Calculated properties

Cr2Pd6Ni (Fmmm, No. 69) by HSE06 hybrid DFT (remark: not the ground state) -> net magnetic moment μ 0.89 Bohr magnetons per atom
Ti3MoRh (Cmcm), (001) surface, 8.8 Å film by HSE06 hybrid DFT -> calculated E_gap 0.00 eV
CuGePSe (R3m, No. 160) by PET-OMAD-S (machine-learned potential) -> volume 20.1 Å³ per atom
Ta2Ir2AlSb (Fdd2, No. 43), neutral V_{Al}, supercell size: 24 atoms by r2SCAN meta-GGA -> calculated E_LUMO − E_HOMO 0.000 eV
Sc2SiSe (Cmcm, No. 63), (110)-oriented surface, 7.6-Å-thick slab by MS0 -> E_vac − EF 2.64 eV
KLaTi2O6 (P4/mmm, No. 123), N_{O} (site 2 of 3), doped with 16.7% nitrogen by r2SCAN meta-GGA -> net spin magnetic moment per cell 1 μ_B
Nb2CSb (R-3m, No. 166) by DFT-LDA -> calculated E_gap 0.00 eV
Cu3Nb2O8 (P-1), W substituting for Nb, 1 in 4 by HISS (remark: not the ground state; doubtful) -> calculated max. energy gap near EF 2.614 eV [experiment: Cu3Nb2O8 (P-1): band gap 2.5 eV (film, 145 nm, 295 K, UV-vis absorption edge)]